Computed values

wurtzite cadmium(II) sulfide (P6_3mc), -2% uniaxial strain along [11-20] by Stillinger-Weber (force field) → atomic volume 24.5 Å^3/atom [experiment: unstrained CdS (P63mc): volume 25.12 Å³/atom (diffraction)]
InSbSeTe2 (R3m), +1.5% uniaxial strain along [1-100] by PBE+D3(BJ) → atomic volume 29.0 Å^3/atom
Ag2CuSn (P3m1), at 5 GPa by DFT (LDA) → atomic volume 16.4 Å^3/atom
TiPtSi4 (Amm2) by DFT-PBEsol → atomic volume 14.1 Å^3/atom